Calculated properties

At the PET-OMAD-S (machine-learned potential) level, Cu3TaTe4 (P-43m) shows a B_0 of 33 GPa.

At the DFT-PBEsol level, ordered Cd0.5Zn0.5S (P3m1) shows a B_0 of 67 GPa.

According to PET-OMAD-S (machine-learned potential), Fe2ZrSi2 (I4/mmm) has a B_0 of 182 GPa.

According to DFT-PBEsol, rock-salt SrTe (Fm-3m) (biaxially strained by +1.2% in the (111) plane) has a B_0 of 34 GPa. In experiments on unstrained SrTe (Fm-3m), the bulk modulus is 40 GPa.

According to DFT-PBEsol, AlSb (+1.5% uniaxial deformation along [110]) has a B_0 of 52 GPa. Experiment gives unstrained AlSb (zincblende, F-43m) a bulk modulus of 58 GPa.

According to DFT-PBEsol, ordered Sn0.25Si0.75O2 (Immm) has a B_0 of 256 GPa.

At the DFT-PBEsol level, WIrGe2 (Fm-3m) shows a B_0 of 232 GPa.

At the DFT-PBEsol level, HfSiC2 (P3m1) (-1.6% uniaxial deformation along [1-100]) shows a B_0 of 175 GPa.

According to DFT-PBE, Al3BN4 (P-43m) has a B_0 of 223 GPa.

At the DFT-PBEsol level, Ta3Ru2Al (P4/mmm) shows a B_0 of 202 GPa.

At the MACE-MPA-0 (machine-learned potential) level, B2AlP2As (P3m1) (remark: doubtful: it relaxed to a cell whose proportions differ from the given one's by over 8%) shows a B_0 of 92 GPa.

According to DFT-PBEsol, antifluorite Mg2Sn (Fm-3m) has a B_0 of 44 GPa. Measurements on it find a bulk modulus of 41.66 GPa (298 K, adiabatic).

At the DFT-r2SCAN level, NbTaMo2 (Fm-3m) shows a B_0 of 233 GPa.

According to DFT-PBEsol, body-centered cubic Ba has a B_0 of 9 GPa. In experiments on Ba (Im-3m), the bulk modulus is 9.3 GPa (quoted experiment).

According to DFT-PBEsol, ordered Ge0.5Si0.5C (P-4m2) has a B_0 of 204 GPa.

According to DFT (LDA), ScCu2In (Fm-3m) (lattice parameters set to TiCu2In values) has a B_0 of 169 GPa.

At the DFT-PBEsol level, Al3BN2P2 (P-4m2) shows a B_0 of 152 GPa.

According to DFT-PBEsol, ordered Ta0.5Nb0.5P (P4/mmm) has a B_0 of 192 GPa.

According to DFT-PBE, LaBr3 (P6_3/m) (lattice parameters set to LaCl3 values) has a B_0 of 58 GPa.

At the DFT-PBEsol level, HfW3Al2C2 (P3m1) shows a B_0 of 202 GPa.

At the PET-OMAD-S (machine-learned potential) level, Al2BP3 (Imm2) shows a B_0 of 100 GPa.

According to DFT-PBEsol, argutite (GeO2) (biaxially strained by -0.75% in the (001) plane) has a B_0 of 244 GPa. In the lab, unstrained GeO2 (rutile, P42/mnm) shows a bulk modulus of 258 GPa (K' assumed 7).

At the DFT-PBE level, B2 YCu shows a B_0 of 72 GPa. In the lab, it shows a bulk modulus of 70.1 GPa (single crystal, from measured single-crystal elastic constants).

At the DFT-PBEsol level, ZrIrSi3 (I4mm) shows a B_0 of 161 GPa.